Calculated properties

GGA-PBEsol run on Sn2CuCoZr2 (P-4m2, no. 115) finished: net magnetic moment = 0.00 μB/atom
HSE run on potassium dititanate (C2/m, no. 12) finished: calculated least direct gap = 5.19 eV, density = 2.99 g/cm³, energy above competing phases = -15 meV/atom
G0W0 from r2SCAN run on tricalcium tungstate (P2_1/c, no. 14) finished: calculated band gap by G0W0 = 5.29 eV; vs measured: band gap = 3.6 eV (powder, diffuse reflectance)
r²SCAN run on Ga2Fe5Mn5 (C2/m, no. 12) finished: bulk modulus = 118 GPa
the study of a defect in HSE06 (with r2SCAN+rVV10's lattice and size correction) run on Sn2SrO3 (Pcca, no. 54), substitutional vanadium on the Sr site finished: defect's donor level by HSE06, below the conduction-band bottom = 1.28 eV, defect's deepest level by HSE06, from the nearer band edge = 1.28 eV
r²SCAN run on DyNiGe2 (Cmcm), (001) surface, no spin finished: surface energy = 1.07 J/m2
r²SCAN run on EuPd2Al (Pnma) (remark: the magnetic order is undecided) finished: largest atomic moment = 6.73 μB, magnetisation = 1.05 T, size of the spin polarisation at Fermi level = 38 %, lead of parallel spins over the best other order = 2 meV per magnetic atom
r²SCAN run on TaNbN (P3m1) finished: volume = 13.5 Å³/atom